First-principles data

Crystal  Space group  Case  Theory  Remark  Result  measured
nickel tin antimonide (Ni3Sn2Sb2)  #12  -1% biaxial strain in the (001) plane  DFT (PBEsol)  -  density of states within about 0.2 eV of the Fermi level 0.439 states/eV per atom  -
Ta3Ir3Ge2Si  #174  -  MACE-MPA-0 (machine-learned potential)  -  formation energy -0.5 eV per atom  -
lanthanum yttrium lutetium oxide (LaYLu2O6)  #123  -  DFT (PBEsol)  doubtful  calculated band gap 1.1 eV  -
InAlAsSb  #160  -  DFT (PBE)  -  lowest optical phonon at the zone centre (negative if imaginary) 45.84 cm⁻¹  -
NiCu2Al  Cmmm  -  DFT-LDA  -  density of states within about 0.2 eV of the Fermi level 0.511 states/eV per atom; mean Fermi velocity 4.754 10⁵ m/s  -
GaAlO3  R3c  on the lattice of InAlO3  HSE06 hybrid DFT  -  calculated smallest direct gap 4.438 eV  GaAlO3 (alloy, R-3c): band gap 6.45 eV (film, XPS energy-loss onset)
tantalum tungsten vanadium carbide (Ta2W3VC6)  #8  -  r2SCAN meta-GGA  -  lattice constant a 5.898 Å; lattice constant b 5.650 Å; lattice constant c 7.802 Å; density 13.48 g/cm³; mean distance to the nearest neighbour 2.185 Å; β of the conventional cell 100.9 °  -
cristobalite-like boron arsenate  -  +1% uniaxial strain along [110]  DFT (PBE)  without LO-TO splitting  highest zone-center phonon 925 cm⁻¹  -